gamma-Si3N4 (space group Fd-3m) (-1.6% uniaxial strain along [110]) was studied in PBEsol, where its volume equals 8.2 Å³ per atom. When unstrained Si3N4 (P63/m) is measured, the volume is 10.39 Å³/atom (150 K, diffraction).

Within LC-ωPBE, Ti₂RuNiBi₂ (space group I4̄2d) is found to have a volume of 18.3 Å³ per atom.

bismuth germanate (space group I4/mmm) (+1.5% uniaxial strain along [110]) was studied in r2SCAN+D3(BJ), where its volume equals 11.9 Å³ per atom. In the lab, unstrained Bi4Ge3O12 (I-43d) shows a volume of 15.34 Å³/atom (diffraction).

Within PET-OMAD-S (machine-learned potential), LiVSe₂ (space group R3m) (-0.75% biaxial strain in the (0001) plane) is found to have a volume of 16.2 Å³ per atom.

Sn3PbO8 (space group Pm) was studied in PBEsol, where its volume equals 12.0 Å³ per atom.

Within PET-OMat-S (machine-learned potential), GaN₄ (space group C2/m) is found to have a volume of 9.8 Å³ per atom.

TiReSe₂Te₂ (space group C2/m) was studied in vdW-DF2, where its volume equals 27.0 Å³ per atom.

Within MS1, ScInGaAlSe₆ (space group R3) is found to have a volume of 24.9 Å³ per atom.

Within PBEsol, neptunium disilicide (space group C2/c) is found to have a volume of 17.6 Å³ per atom.

La₃AsS₃ (space group P2₁/m) (-1.6% uniaxial strain along [001]) was studied in MACE-MPA-0+D3(BJ) (machine-learned potential), where its volume equals 27.8 Å³ per atom.

Within rev-vdW-DF2, Ti4S6TeSe (space group P1) is found to have a volume of 20.4 Å³ per atom.

InGa₃Tl₄Se₈ (space group P3m1) was studied in optPBE-vdW, where its volume equals 30.2 Å³ per atom.